Computed values

| Crystal | Space group | System | expt. | Theory | Remark | Result |
|---|---|---|---|---|---|---|
| Li2TaNbO6 | R3 | - | - | LAK | - | average volume per atom 11.5 Å³ per atom |
| trigonal NbSiC2 | P3m1 | - | - | r2SCAN | - | DOS near EF (about ±0.4 eV) 0.371 states/eV per atom |
| trigonal ordered In0.25Ga0.75S | P3m1 | Vac_Ga⁰ (site 2 of 3), cell size N_atoms = 32 | - | r2SCAN+D3(BJ) | - | M_tot per cell 1 μB; maximum local spin moment 0.093 μB |
| monoclinic ordered Mg0.8Zn0.2O | C2/m | (100) face, 12.9 Å slab | - | WC | doubtful: it includes the strain energy of another functional's geometry | E_surf 3.44 J/m^2 |
| cubic Fe7Co | Im-3m | Pt_Co, substitution level 1/4 | - | LDA | - | ΔE_sub 0.19 eV |
| hexagonal boron phosphide | P6_3/mmc | 2D sheet, layer count 2 | - | SCAN | - | effective mass of electrons 0.11 m_0 |
| S phase (MgCuAl2) | - | Cd_Mg, substitution level 1/12 | - | PBEsol | - | ΔE_sub 0.61 eV |
| η-TiNi3 | P63/mmc | (0001) surface, 10.4 Å film | - | PBE | - | E_surf 2.12 J/m^2 |
| HfZrSnSe5S | - | sheet | - | PBEsol | - | E_mix (reference: HfZrSnSe6 and HfZrSnS6 sheets of the same type) -2.270 meV/atom |
| BiSbSeTe2 | P-1 | neutral Sb vacancy, 30-atom cell | - | LDA | doubtful | M_tot per cell 0.203 μB; maximum local spin moment 0.094 μB |
| B20 NiSi | P213 | (001) surface, 9.0 Å film | - | MACE-MPA-0 (machine-learned potential) | - | E_surf 1.24 J/m^2 |
| CaGa2 | P63/mmc | (10-10) surface, 11.5 Å film | - | r2SCAN | doubtful: the cells may differ in a second way, such as a distortion that only some of them made, so their differences needn't come from the stated change | E_surf 1.32 J/m^2 |
| TiSi3O8 | Cmmm | neutral Ti-on-Si antisite (site 2 of 2), 24-atom cell, from the pure elements | - | MACE-MPA-0+D3(BJ) (machine-learned potential) | - | E_f -0.42 eV |
| tetragonal ordered Hf1.5Ti0.5CN | P4mm | Vac_N⁰ (next to 2 Hf and 4 Ti), 32-site supercell, all Δμ = 0 relative to the elemental phases | - | PBE | - | E_f 2.51 eV |
| hexagonal close-packed silver | - | - | - | PBE | - | DOS near EF (about ±0.2 eV) 0.285 states/eV per atom; ⟨vF⟩ 13.17 10⁵ m/s |
| tetragonal ordered PbSi1.5Ge2.5 | I-4m2 | P_Ge (site 1 of 3), 4% P substitution | - | r2SCAN | - | DOS near EF (about ±0.4 eV) 0.112 states/eV per atom |
| tetragonal LiSb | P4/mmm | Vac_Sb⁰, in the lithium-rich limit, using a cell of 32 atoms | - | rSCAN | doubtful: it includes the strain energy of another functional's geometry | E_f -0.64 eV |
| trigonal AuAg2 | P-3m1 | In_Ag, 5.56% In substitution | - | PBE | doubtful: the k-mesh, or the interpolation on it, may be too coarse | DOS near EF (about ±0.4 eV) 0.247 states/eV per atom |
| CdZn2Se3 | P3m1 | In substituting for Cd (site 2 of 2), 1 in 6 | - | RPBE | doubtful: the moment doesn't fit the electron count, so bands are partly filled on this k-mesh | calculated largest energy gap near the Fermi level 0.654 eV; calculated E_gap (HOMO-LUMO) 0.000 eV |
| orthorhombic Ta3HfTi4Si8 | Pmm2 | - | - | PBE | - | ΔEf -0.40 eV per atom |
| monoclinic ordered PtSi0.25Ge0.75 | Pm | Vac_Pt⁰ (site 1 of 4), cell size N_atoms = 32 | - | PBEsol | - | mean radial displacement of the defect's first coordination shell (positive outward) -0.084 angstrom; max. displacement of host atoms 0.189 angstrom |
| monoclinic Na3AsS2Se2 | P2_1 | - | - | PBEsol | - | calculated density 3.324 g/cm³; avg. NN distance rNN 2.490 angstrom; a-axis lattice constant 7.160 angstrom; lattice constant b 7.122 angstrom; unit-cell edge length c 7.173 angstrom; angle β between the conventional lattice vectors a and c 91.96 deg |
| rhombohedral La2BiAlO6 | R-3 | - | - | SevenNet-0 (machine-learned potential) | - | G_VRH 32.50 GPa; Hill Young's modulus EH 89.74 GPa; highest Gamma-point phonon wavenumber of the calculated cell 575.3 1/cm; Poisson's ratio νH in the Hill approximation 0.381; vL (polycrystal) 4.874 km s⁻¹; polycrystalline shear wave velocity 2.139 km s⁻¹ |
| monoclinic B2Nb2S7O | Cm | - | - | PBEsol | - | ΔEf -0.80 eV per atom |
| rhombohedral HfNbCN | R3m | Bi_Nb, substitution level 1/7 | - | PBEsol | - | DOS near EF (about ±0.4 eV) 0.295 states/eV per atom |
| Sn | P63/mmc | - | Sn (I41/amd): volume 27.06 Å³/atom (298 K, diffraction) | PBE | - | average volume per atom 36.7 Å³ per atom |
| ordered Sn0.5Si0.5O2 | - | thin (100)-oriented layer, slab thickness of about 9 Å, indexed in the ordered cell, O atoms nearest the surface replaced with S | - | PBE | - | avg. NN distance rNN 1.898 angstrom; separation of the outermost nuclei along the surface normal 9.975 angstrom; nearest-neighbour separation between a substitutional atom and the host film 2.087 angstrom |
| Ta2NbC3 | I4/mmm | (001) surface, 13.3 Å film | - | PBEsol | - | avg. NN distance rNN 2.169 angstrom; distance between the top and bottom atomic planes of the slab 11.25 angstrom; minimum interatomic distance 2.065 angstrom |
| cubic ordered K0.5Na0.5Ta0.5Nb0.5O3 | F-43m | - | - | PBE | doubtful | effective mass of electrons 0.40 m_0 |
| triclinic PbSiGe2 | P1 | Vac_Pb⁰ (site 2 of 2), cell size N_atoms = 32 | - | PBE | doubtful: it relaxed to a cell whose proportions differ from the given one's by over 8% | DOS near EF (about ±0.4 eV) 0.303 states/eV per atom |
| orthorhombic ordered In0.5Al0.5As | Ima2 | Al_As⁰ (next to 1 Al and 3 In), cell size N_atoms = 32 | - | PBEsol | doubtful | M_tot per cell 0.004 μB |
| CdAl2 | Immm | - | - | MACE-MPA-0 (machine-learned potential) | doubtful: it relaxed to a cell whose proportions differ from the given one's by over 8%; without LO-TO splitting | highest phonon wavenumber at q = 0 (without LO–TO splitting) 228 1/cm |